Q: What does DFT (LDA) give for KIrS2 (space group R-3m, no. 166) (remark: doubtful: it includes the strain energy of another functional's geometry)?
A: The formation enthalpy is -0.55 eV per atom.

Q: What does vdW-DF2 give for In2Al3AsBi4 (space group R3m, no. 160)?
A: The calculated bandgap is 0.00 eV.

Task: estimate the HSEsol result for CuGaSe2 (space group P3m1, no. 156).
Answer: N(E) within ~0.2 eV of EF 0.053 states/eV per atom

Task: estimate the DFT-r2SCAN result for MgCdO2 (space group C2/c).
Answer: volume 11.7 A^3/atom

Task: estimate the DFT-PBEsol result for Ti2ZnAl3 (space group Cmmm, no. 65).
Answer: compression modulus 115 GPa

Q: What does HSE12 give for α-Pt2Si ((100) biaxial strain, ε = +2.4%)?
A: The volume is 15.5 A^3/atom.
In the lab, unstrained Pt2Si (I4/mmm) shows a volume of 15.49 Å³/atom (diffraction).

Q: What does PET-OMat-S (machine-learned potential) give for Ag6S2Se (space group I4/mmm, no. 139)?
A: The volume is 20.9 A^3/atom.

Q: What does DFT (LDA) give for CsBrF6 (space group R-3m, no. 166) (+2.25% biaxial (11-20) strain at constant perpendicular cell length)?
A: The lowest optical phonon frequency at Γ (imaginary shown as negative) is 32.25 cm⁻¹.

Task: estimate the DFT-HSE06 result for Hf2InC MAX phase (at a pressure of 12 GPa).
Answer: calculated bandgap 0.00 eV
Experiment gives Hf2InC (211 MAX phase, P63/mmc) at ambient pressure a band gap of 0 eV (a metal, no gap).

Q: What does DFT-PBEsol give for Ce6Ga2ON (space group Fm-3m)?
A: The N(E) within ~0.4 eV of EF is 2.858 states/eV per atom, the near-EF spin polarization is 31.04 %, the Γ-point frequency of the computational cell's topmost phonon branch is 460.8 cm⁻¹, the largest on-site spin moment is 0.433 μ_B and the enthalpy of mixing ΔH_mix from the Pm-3m end members Ce3GaN and Ce3GaO is -8.676 meV/atom.

Task: estimate the PET-OMAD-S (machine-learned potential) result for post-perovskite MgGeO3 (space group Cmcm).
Answer: polycrystalline shear modulus in the Voigt-Reuss-Hill approximation 73.46 GPa, Young's modulus (Voigt–Reuss–Hill average) 193.3 GPa, ν_VRH 0.316, longitudinal wave velocity of the polycrystalline aggregate 7.206 km/s, transverse sound velocity vt of the polycrystalline aggregate 3.741 km/s and θD from the mean sound velocity 595.5 K
When MgGeO3 (ilmenite structure, R-3) is measured, the longitudinal speed of sound is 7.97 km/s (polycrystal) and the transverse speed of sound is 4.21 km/s (polycrystal).

Q: What does DFT-PBEsol give for Cu2GeSSe2 (space group Cmc2_1, no. 36)?
A: The polycrystalline shear modulus in the Voigt-Reuss-Hill approximation is 30.84 GPa, the Young's modulus (Voigt–Reuss–Hill average) is 81.26 GPa, the ν_VRH is 0.317, the longitudinal wave velocity of the polycrystalline aggregate is 4.623 km/s, the transverse sound velocity vt of the polycrystalline aggregate is 2.391 km/s and the θD from the mean sound velocity is 293.6 K.

Task: estimate the MACE-MPA-0+D3(BJ) (machine-learned potential) result for Sn2O3 (space group C2/m, no. 12) ((001) biaxial strain, ε = -1%).
Answer: volume 14.8 A^3/atom

Q: What does SG4 give for BiSbO4 (space group I41/a)?
A: The static εr is 37.7.
In the lab, BiSbO4 (C2/c) shows a static permittivity of 20.1 (powder, dielectric measurement at 1 MHz).

Q: What does DFT (LDA) give for wolframite-type MgMoO4?
A: The calculated Eg (direct) is 2.643 eV.
As measured, MgMoO4 (C2/m) has an optical gap of 4.97 eV (the energy at which the edge's Urbach tails converge, from 100 to 500 K, by optical absorption, on a single crystal).

Q: What does RPA@r2SCAN give for CdPbS2 (space group P4/mmm, no. 123)?
A: The formation enthalpy is -0.65 eV per atom.